Task: estimate the revPBE result for alpha-Li3N.
Answer: theoretical energy gap 0.97 eV
When it is measured, the band gap is 2.2 eV (300 K).

Q: What does r²SCANh give for vacancy-ordered double perovskite Cs2TeBr6?
A: The theoretical energy gap is 2.72 eV.
In the lab, it shows an optical gap of 2.68 eV (powder, UV-visible absorption).

Task: estimate the B3LYP result for defect chalcopyrite Ga2HgS4 (at the r2SCAN geometry).
Answer: theoretical energy gap 2.92 eV
Measurements on it find a band gap of 2.84 eV (defect chalcopyrite, 298 K).

Q: What does r2SCAN give for MnBr2 (space group P-3m1, trigonal)?
A: The theoretical energy gap is 2.63 eV.
In the lab, MnBr2 (P-3m1) shows a band gap of 4.4 eV (film, 1 layer, 1.7 K, scanning tunnelling spectroscopy).

Q: What does OFR2 give for CoS2 (space group Pa-3)?
A: The theoretical energy gap is 0.00 eV.
In the lab, it shows a band gap of 0 eV (a metal, no gap).

Task: estimate the HSE06, changed by as much as spin-orbit coupling changes the semilocal one result for rutile SnO2 (at the r2SCAN geometry).
Answer: theoretical energy gap 2.85 eV
As measured, it has a band gap of 3.6 eV (bulk).

Q: What does vdW-DF-cx give for Ga3Fe (space group P4_2/mnm, tetragonal)?
A: The theoretical energy gap is 0.40 eV.

Q: What does HSE06+D3 give for SnAu2K2S4 (space group P-1, triclinic)?
A: The theoretical energy gap is 2.74 eV.
In the lab, SnAu2K2S4 (P-1) shows a band gap of 2.78 eV.